DFT results

HSE06@PBE run on Ge5STe4 [Cm], +1.2% biaxial strain in the (001) plane finished: calculated band-gap energy = 0.68 eV
DFT-PBEsol run on Hf4C3N [R-3m], +2.4% biaxial strain in the (11-20) plane, other dimensions held finished: calculated band-gap energy = 0.00 eV
r2SCAN+D3(BJ) run on 2H β-GaSe finished: calculated band-gap energy = 1.45 eV [experimental value: band gap = 2.0 eV]
GW (G0W0@PBE) run on BiCsF6 [R-3] finished: calculated band-gap energy = 6.48 eV